At the optB86b-vdW level, chalcopyrite lithium gallium telluride in I4̄2d, no. 122 shows a formation energy from the elements of -0.60 eV per atom.
At the r²SCAN level, CoGa3 in P42/mnm shows a volume per atom of 15.3 Å³/atom. Experimentally, it has a volume of 15.33 Å³/atom (diffraction).